Simulation summary

Crystal & Space group & System & observed & Functional & Remark & Magnetic moment [μB/atom] \\
\hline
NaLa$_4$NiO$_8$ & Cmmm & - & - & r²SCAN & - & 0.07 \\
Fe$_2$O$_3$ & R$\bar{3}$c & (0001) plane strained biaxially by -3%, remaining dimensions unchanged & unstrained Fe2O3 (α (hematite), R-3c): saturation moment per atom 0.002 μB (in a saturating field, along perpendicular to [111], weak ferromagnetic moment of canted antiferromagnet) & PBE & - & 0.40 \\
L10 NiFe & - & at 3 GPa & Fe0.5Ni0.5 (alloy, Fm-3m) at ambient pressure: saturation moment per atom 1.65 μB (magnetisation) & PBE & - & 1.62 \\
TiNbO$_4$ & I$\bar{4}$m2 & - & - & LDA & - & 0.09 \\
VPt$_2$S$_6$ & C2/m & same cell size and shape as VPt$_2$Se$_6$ & - & r2SCAN+rVV10 & - & 0.14 \\
L21 Ni$_2$MnIn & - & - & saturation moment per atom 1.1 μB (powder, ground-state spontaneous magnetisation) & r²SCAN & - & 1.22 \\
Sc2MnSe4 & Fd-3m & -3% uniaxial strain along [001] & unstrained Sc2MnSe4 (Fd-3m): saturation moment per atom 0.6786 μB (single crystal, in a saturating field, 0.5 K, pulsed-field magnetization to 23 T) & PBEsol & - & 0.71 \\
Ca$_3$MnO$_4$F & Cc & - & - & PBE+U & - & 0.44 \\
TiAu$_2$ & I4/mmm & - & - & PBE & - & 0.13 \\
ordered Ta$_{0.5}$Nb$_{0.5}$Co$_2$ & F$\bar{4}$3m & - & - & PBEsol & - & 0.12 \\
Fe$_2$Co$_3$Ni$_3$ & Pmmm & [100] axis strained uniaxially by +2.4% & - & LDA & - & 1.46 \\
Hf3ReS4Se4 & P3m1 & at 4 GPa & - & rSCAN & - & 0.03 \\
Tl$_2$VCS & P$\bar{6}$m2 & in the ferromagnetic phase & - & LDA & doubtful & 0.00 \\
V$_2$NbMoO$_8$ & Cmmm & [001] axis strained uniaxially by -0.8% & - & PBEsol & - & 0.29 \\
MnSe & I-4m2 & - & - & PBE & - & 0.00 \\
Li4Mn3O8 & R-3m & - & - & PBE+U & - & 0.60 \\
Heusler Ni$_2$MnSn & Fm$\bar{3}$m & -0.8% (111) biaxial strain & unstrained Ni2MnSn (L21, Fm-3m): saturation moment per atom 1.01 μB & rSCAN & - & 1.08 \\
LuBi$_2$FeO$_6$ & R$\bar{3}$ & at 20 GPa & - & SCAN & - & 0.10 \\
Ba$_2$RuNbO$_6$ & P4/mmm & at 7.5 GPa & - & LDA & - & 0.04 \\
Ba$_2$FeNbO$_6$ & P4/mmm & -0.8% (110) biaxial strain & - & PBE & - & 0.44 \\
MnS & I$\bar{4}$m2 & -2.25% (001) biaxial strain & - & r2SCAN+rVV10 & - & 0.00 \\
CoCu & Pmm2 & +1.5% (001) biaxial strain & - & PBEsol & - & 0.79 \\
SrMn$_2$ZrO$_6$ & P4/mmm & at 12 GPa & - & PBEsol & - & 0.46 \\
Sr$_2$LuNi$_3$O$_8$ & P4/mmm & - & - & PBE+U & - & 0.21 \\
TaMoIrCo$_5$ & Amm2 & - & - & r²SCAN & doubtful & 0.39 \\
Pd$_4$GeV & P$\bar{6}$m2 & - & - & vdW-DF-C09 & - & 0.30 \\
CrFeCN & P3m1 & - & - & PBE & - & 0.61 \\
Fe5ZnO8 & F-43m & - & Zn0.5Fe2.5O4 (alloy, spinel, Fd-3m): saturation moment per atom 0.829 μB & PBEsol & not the ground state & 0.57 \\
Fe$_3$SeTe$_2$ & P4mm & +3% uniaxial deformation along [100], cell otherwise fixed & - & PBE+D3(BJ) & - & 0.98 \\
Fe$_2$RhCo & P4/mmm & sheared by +3.38% between the [100] and [001] axes & - & PBE & - & 2.14 \\
IrMoSe$_4$ & - & free-standing 2D crystal & - & LDA & - & 0.14 \\
Sr$_3$CoRuO$_6$ & C2/c & - & - & r²SCAN & - & 0.46 \\